First-principles data

Calculations on rhombohedral Al<sub>2</sub>Ga<sub>2</sub>BP<sub>5</sub> (R3m, no. 160) with PET-OMat-S+D3(BJ) (machine-learned potential) (remark: without LO-TO splitting) yield a highest zone-center phonon frequency of 711 cm-1. With DFT (PBEsol), we obtain for orthorhombic Nb<sub>3</sub>Li<sub>2</sub>S<sub>6</sub>Te (Amm2, no. 38) a density of states within about 0.4 eV of the Fermi level of 0.329 states/eV per atom. Calculations on a sheet of GaTe with DFT (PBE) yield an electron affinity of 3.85 eV. Calculations on orthorhombic silver palladium oxide Ag<sub>2</sub>PdO<sub>2</sub> (Immm, no. 71) (under biaxial strain of +3.6% in the (001) plane) with DFT (PBE) yield an energy relative to the unstrained cell of 17.27 meV/atom and a mean in-plane stress, positive in tension of 5.339 GPa. Calculations on rutile-type TeO<sub>2</sub> with r²SCAN+D3(BJ) yield a volume of 14.3 Å³/atom. As measured, it has a volume of 14.50 Å³/atom (diffraction). Calculations on 2H-GaSb (-1.5% strain along [11-20], no Poisson relaxation) with PW91 (remark: doubtful: differences from other cells or methods may come from unequal k-meshes, smearings or other settings; without LO-TO splitting) yield a highest zone-center phonon frequency of 223 cm-1. Experimentally, GaSb (F-43m) has a highest zone-centre phonon of 226 cm⁻¹ (by Raman scattering, on a bulk sample). Calculations on hexagonal indium copper aluminum oxide InCuAl<sub>2</sub>O<sub>4</sub> (P-6m2, no. 187) with PET-OMAD-S (machine-learned potential) yield a lowest optical phonon at the zone centre (negative if imaginary) of 55.03 cm⁻¹. Calculations on InTe (P63/mmc) (-2.4% biaxial strain in the (0001) plane) with PBEsol+D3 yield a calculated smallest direct gap of 0.654 eV. Experimentally, InTe (P63/mmc) has a band gap of 2.1 eV (film, 1 layer, scanning tunnelling spectroscopy). Calculations on rhombohedral ordered Hg<sub>3</sub>P<sub>0.5</sub>As<sub>1.5</sub> (R-3m, no. 166) with DFT (r2SCAN) yield a volume of 26.4 Å³/atom. With DFT (PBE), we obtain for half-Heusler CoNbSb a density of states within about 0.2 eV of the Fermi level of 1.440 states/eV per atom and a mean Fermi velocity of 2.076 10⁵ m/s. Calculations on hexagonal In<sub>2</sub>SrSbP (P6<sub>3</sub>mc, no. 186) (+1.5% strain along [0001], no Poisson relaxation) with PBE0@PBE (remark: doubtful: the step to a band edge, which was taken from another method's bands, may not hold here) yield a calculated smallest direct gap of 0.584 eV. Calculations on hexagonal tantalum aluminum carbide Ta<sub>3</sub>Al<sub>3</sub>C<sub>5</sub> (P6<sub>3</sub>/mmc, no. 194) (cell parameters taken from Zr<sub>3</sub>Al<sub>3</sub>C<sub>5</sub>) with DFT (r2SCAN) yield a mean distance to the nearest neighbour of 2.135 Å and a mean distance from the Ta site to its 6 nearest neighbours of 2.359 Å. Calculations on Mo4SSe7 (Pm) (+1% uniaxial strain along [100]) with r²SCAN+D3(BJ) yield a longest distance from Mo to its first shell of neighbours of 2.544 Å and a mean transverse strain of -0.200 %. With PET-OMAD-S (machine-learned potential), we obtain for Ag2GaAlS4 (I-4) (+2.4% biaxial strain in the (001) plane) a volume of 21.0 Å³/atom. With WC, we obtain for a free-standing 2D crystal of LuNbS₆ a work function of 5.88 eV. With DFT (PBE), we obtain for orthorhombic intermetallic LuInSn (Imma, no. 74) a density of states within about 0.2 eV of the Fermi level of 0.516 states/eV per atom. With DFT (PBEsol), we obtain for cooperite (PtS) (under biaxial strain of +1% in the (001) plane) a lowest optical phonon at the zone centre (negative if imaginary) of 107.1 cm⁻¹. Calculations on orthorhombic intermetallic FePtPdNi (Pmmm, no. 47) with DFT (PBEsol) yield a lattice constant a of 3.620 Å, a lattice constant b of 3.787 Å, a lattice constant c of 3.807 Å, a density of 13.24 g/cm³, a mean distance to the nearest neighbour of 2.619 Å and a shortest distance from Pt to its first shell of neighbours of 2.619 Å. With DFT (PBEsol), we obtain for trigonal Te (-1.6% [1-100] uniaxial strain) (remark: without LO-TO splitting) a highest zone-center phonon frequency of 125 cm-1. Measurements on unstrained Te (P3221) find a highest zone-centre phonon of 141 cm⁻¹ (Raman at room temperature). With HSEsol, we obtain for B2AsSb (R3m) (-2% uniaxial strain along [0001]) a calculated band gap of 1.28 eV. With HSE03, we obtain for CsVMo2O8 (P-3m1) (at 4 GPa) a calculated band gap of 0.00 eV. With DFT (PBE), we obtain for tetragonal ordered SrZr<sub>0.5</sub>Hf<sub>0.5</sub>O<sub>3</sub> (P4/mcc, no. 124) (remark: doubtful: it includes the strain energy of another functional's geometry) an energy relative to the I4/m order of 0.869 meV/atom. With rev-vdW-DF2, we obtain for trigonal platinum molybdenum selenide PtMoSe<sub>4</sub> (P3m1, no. 156) a volume of 21.4 Å³/atom. Calculations on monoclinic MoHfCN (Pm, no. 6) (ε<sub>biax</sub> = +1.5% in the (001) plane, all other strains zero) with DFT (PBEsol) (remark: doubtful) yield an energy relative to the unstrained cell of 10.05 meV/atom. Calculations on a nanosheet of GaSbSeTe<sub>2</sub> with DFT (PBEsol) (remark: without LO-TO splitting) yield a highest zone-center phonon frequency of 199 cm-1. With DFT (PBEsol), we obtain for a sheet of WS2 a mean distance to the nearest neighbour of 2.407 Å, a height between the outermost atoms of 3.481 Å, a lattice constant a of 3.151 Å, a lattice constant b of 5.656 Å and a mean distance from the S site to its 3 nearest neighbours of 2.431 Å. With PET-MAD-S 1.6 (machine-learned potential), we obtain for orthorhombic lead yttrium tantalum fluoride Pb<sub>2</sub>YTaF<sub>12</sub> (C222, no. 21) a formation energy of -3.43 eV/atom. With PBE+D3(BJ), we obtain for NbSSe (P-6m2) (+0.5% uniaxial strain along [1-100]) a calculated band gap of 0.00 eV. Calculations on monoclinic ordered MoSe<sub>0.75</sub>Te<sub>1.25</sub> (Pm, no. 6) (+3% [010] uniaxial strain) with rVV10 yield a lattice constant a of 6.238 Å, a lattice constant b of 3.568 Å, a lattice constant c of 13.42 Å, a density of 6.999 g/cm³, a mean distance to the nearest neighbour of 2.702 Å and a shortest distance from Te to its first shell of neighbours of 2.737 Å. With DFT (LDA), we obtain for cubic palladium nickel silicide PdNiSi (F-43m, no. 216) a density of states within about 0.2 eV of the Fermi level of 0.561 states/eV per atom and a mean Fermi velocity of 7.154 10⁵ m/s. Calculations on monoclinic yttrium scandium indium nitride YSc<sub>4</sub>In<sub>3</sub>N<sub>8</sub> (Pm, no. 6) (under biaxial strain of -1% in the (001) plane) with DFT (PBE) yield a calculated smallest direct gap of 1.172 eV. Calculations on hexagonal tungsten molybdenum rhenium sulfide W<sub>2</sub>MoReS<sub>8</sub> (P-6m2, no. 187) (under +1.5% shear between [1-100] and [11-20]) with r²SCAN+D3(BJ) yield a density of states within about 0.4 eV of the Fermi level of 0.287 states/eV per atom, an energy relative to the unstrained cell of 0.830 meV/atom and a shear stress of 0.989 GPa.